intermetallic ScNi4Cd [F-43m, No. 216] | PBEsol | volume: 13.0 Å³/atom
barium scandium iron oxide (Ba2ScFeO6) [Fm-3m, No. 225] | r2SCAN (remark: not the ground state) | volume: 12.8 Å³/atom
AsTe2 [C2/m, No. 12] | PET-OMAD-S+D3(BJ) (machine-learned potential) | volume: 26.9 Å³/atom
CuAg3Br4 [P-43m] | HSE06 | volume: 29.1 Å³/atom
HfGeO4 [Pmmm] | r2SCAN | volume: 11.1 Å³/atom; vs lab value: HfGeO4 (I41/a): volume = 10.34 Å³/atom (diffraction)
BaMgPH [P63mc], -1% biaxial strain in the (0001) plane | PBEsol | volume: 22.1 Å³/atom
ordered ZrS0.5Te0.25Se1.25 [P1, No. 1] | r2SCAN+D3(BJ) | volume: 25.8 Å³/atom
In2Al5As5Bi2 [R3m, No. 160] | PET-MAD-S 1.6 (machine-learned potential) | volume: 27.0 Å³/atom
yttrium aluminum oxide (YAl3O6) [R3, No. 146], +0.75% axial strain in the [0001] direction | HSE06 | volume: 9.6 Å³/atom
calcium silver selenide (CaAg2Se2) [P-3m1, No. 164] | vdW-DF2 | volume: 25.8 Å³/atom
intermetallic LiHfIrSn [F-43m, No. 216] | r2SCAN | volume: 16.5 Å³/atom
wurtzite ZnO, +1% axial strain in the [1-100] direction | r2SCAN | volume: 11.8 Å³/atom; vs lab value: unstrained ZnO (P63mc): volume = 11.90 Å³/atom (293 K, diffraction)